Task: estimate the the Hubbard-I limit (on PBEsol, with multiplets scaled to measurement) result for rhombohedral YbTiN2 [R-3m].
Answer: valence state of the f-block ion (Hubbard-I limit) 3 and Hubbard-I excitation energy for fⁿ → fⁿ⁺¹ + valence-band hole 1.3 eV